Computed values

Task: estimate the LAK result for the (0001) surface plane of beta-Sn₃N₄ (3.5 Å thick film).
Answer: ionization potential 6.31 eV
Experimentally, Sn3N4 (Fd-3m) has an ionisation energy of 5.9 eV (film).